With HSE06+D3(BJ), we obtain for SiP (space group P-3m1, no. 164) (biaxial ε_∥ = +2%, (0001) plane) a calculated E_gap of 0.87 eV. As measured, unstrained SiP (Cmc21) has a band gap of 1.71 eV.